Task: estimate the PBE+U result for Ti₂AlGaO₆ [R3, No. 146] (remark: doubtful: it includes the strain energy of another functional's geometry).
Answer: enthalpy of mixing ΔH_mix from the R3c end members TiAlO₃ and TiGaO₃ 3.857 meV per atom

Q: What does GGA-PBE give for a (110) film of LiAg (about 13 Å thick, with Zr for the outermost Li)?
A: The electron work function is 3.42 eV.

Task: estimate the PET-MAD-S 1.6 (machine-learned potential) result for BaAg₂As₂ [I4/mmm, No. 139].
Answer: volume 23.5 Å³ per atom
When BaAg2As2 (I4/mmm) is measured, the volume is 23.02 Å³/atom (295 K, diffraction).

Q: What does HSE06@PBE give for AlInGa₄P₄As₂(0 1 0) [Cm, No. 8] (11.9 Å thick film)?
A: The ionisation energy is 5.58 eV.

Task: estimate the WC result for a neutral aluminum-site vacancy (V_Al) (site 1 of 3) in ordered Ga₀.₂₅Al₀.₇₅As [P2/m, No. 10] (supercell of 32 atoms).
Answer: density of electronic states g(E) within roughly 0.4 eV on either side of the Fermi level 0.425 states/eV per atom

Q: What does GGA-PBEsol give for a neutral nitrogen-site vacancy (V_N) (next to 3 Hf and 3 Zr) in ordered Hf₀.₆Zr₀.₄N [C2/m, No. 12] (pure-element reservoirs, 30-atom supercell) (remark: doubtful: it relaxed to a cell whose proportions differ from the given one's by over 8%)?
A: The ΔEf is 3.61 eV.

Q: What does r²SCAN+D4 give for a 2D form of InS [C2/m, No. 12] (5-layer slab)?
A: The cleavage energy Ecl is 0.43 J/m^2.

Task: estimate the vdW-DF-cx result for Ta₂NbGe₆(0 0 1) [C222, No. 21] (20.3 Å thick film).
Answer: density of electronic states g(E) within roughly 0.2 eV on either side of the Fermi level 0.563 states/eV per atom